Compound  Symmetry  Case  Functional  Remark  Result  expt.
Na₄ZrCO₆  C2  (010) in-plane biaxial strain of +3%  PBE0@PBE  -  calculated bandgap 5.6 eV  -
Mg₃FeSi₂O₈  Pmc2₁  (001) in-plane biaxial strain of +2%  r²SCAN  -  maximum site-projected spin moment 3.661 μ_B; average in-plane stress (tensile positive) 5.634 GPa  -
CdSnSSe  P4/mmm  1 GPa  GGA-PBE  -  near-Fermi-level density of states (DOS, window half-width ≈ 0.2 eV) 0.183 states/eV per atom; mean Fermi speed 7.312 10⁵ m/s  -
PdS2  -  sheet  r²SCAN  doubtful  hole effective mass (harmonic mean over directions) 2.699 m0  -
InP  I4/mcm  -  PET-OMat-S (machine-learned potential)  -  atomic volume 22 A^3/atom  InP (F-43m): volume 25.27 Å³/atom (diffraction)
Ga₂Al₂N₃P  P3m1  -  GGA-PBE  -  ΔE_f -0.6 eV atom⁻¹  -
In3P2As  P3m1  -1.5% biaxial strain in the (0001) plane  r²SCAN  -  lattice parameter along the a axis 4.159 Å; lattice parameter c 10.44 Å; mass density 5.111 g/cm³; average nearest-neighbor distance ⟨d_NN⟩ 2.558 Å; d_min(In–first shell) 2.551 Å; distance from indium to the furthest atom in its first coordination sphere 2.634 Å  -
Fe₃CoPtNi  P4mm  -  EAM (force field)  doubtful: it relaxed to a cell whose proportions differ from the given one's by over 8%  isotropic shear modulus μ (Hill approximation) 68.58 GPa; isotropic Young's modulus in the Voigt–Reuss–Hill (VRH) scheme 184.1 GPa; single-crystal elastic constant C11 237.0 GPa; single-crystal elastic constant C12 183.2 GPa; single-crystal elastic constant C13 171.9 GPa; single-crystal elastic constant C33 222.4 GPa  -
TiO2  P3121  -  LDA  -  calculated minimum direct band gap 3.255 eV  TiO2 (anatase, I41/amd): smallest direct gap 3.5 eV
CoPd₃Si₈  Pmmm  -  GGA-PBEsol  -  near-Fermi-level density of states (DOS, window half-width ≈ 0.4 eV) 0.251 states/eV per atom  -
AgAuS  Cmcm  -  optB88-vdW  doubtful: it relaxed to a cell whose proportions differ from the given one's by over 8%  polycrystalline transverse sound velocity 1.051 km/s; θ_D^el 131.0 K  -
WMo₂SnTe₈  -  nanosheet, uniaxially strained in-plane by +2.25%, normal to a shortest lattice vector, remaining dimensions unchanged  rev-vdW-DF2  -  near-Fermi-level density of states (DOS, window half-width ≈ 0.2 eV) 0.512 states/eV per atom  -
Cr2P  I41/amd  -  PET-OMat-S (machine-learned potential)  -  atomic volume 13 A^3/atom  Cr2P (Imm2): volume 12.10 Å³/atom (diffraction)
rock salt LaTe  Fm-3m  (110) in-plane biaxial strain of +1.5%  r2SCAN+rVV10  -  near-Fermi-level density of states (DOS, window half-width ≈ 0.2 eV) 0.692 states/eV per atom; mean Fermi speed 6.493 10⁵ m/s  -
AlN  Fm-3m  -  MACE-MPA-0 (machine-learned potential)  -  bulk modulus B_0 249 GPa  bulk modulus 221 GPa (rock-salt, high-pressure phase, zero-pressure value, energy-dispersive XRD)
ScBi₂FeO₆  R3  -  PBEsol0  not the ground state  magnetic moment per atom 0.5 μ_B/atom  -
AgCuAu  I4mm  -  GGA-PBE  -  near-Fermi-level density of states (DOS, window half-width ≈ 0.2 eV) 0.301 states/eV per atom  -
FeMoSi₂  P2₁  -  GGA-PBEsol  -  lattice parameter along the a axis 4.653 Å; lattice parameter b 4.622 Å; lattice parameter c 4.681 Å; mass density 6.861 g/cm³; average nearest-neighbor distance ⟨d_NN⟩ 2.330 Å; β (conventional cell) 91.16 degrees  -
rock salt VC  -  -  GGA-PBEsol  -  atomic volume 9 A^3/atom  volume 9.14 Å³/atom (diffraction)
TaSiC₂  P3m1  -  LDA  -  lattice parameter along the a axis 3.183 Å; lattice parameter c 16.39 Å; mass density 8.076 g/cm³; average nearest-neighbor distance ⟨d_NN⟩ 1.949 Å; d_min(Ta–first shell) 2.024 Å; distance from tantalum to the furthest atom in its first coordination sphere 2.139 Å  -
Mg₆ZnO₇  R-3m  (11-20) in-plane biaxial strain of +1%  GGA-PBE  -  atomic volume 10 A^3/atom  -
Ge₂ZrTiO₆  Fm-3m  -  PBE+U  -  atomic volume 13 A^3/atom  -
YGaAlN₃  Imm2  ε_biax = +2.4% in the (001) plane, all other strains zero  GGA-PBEsol  -  calculated bandgap 1.3 eV  -
CoBr₂  -  nanosheet, lattice fixed to that of CoCl₂  r²SCAN  -  ionization potential (IP) 6.2 eV  -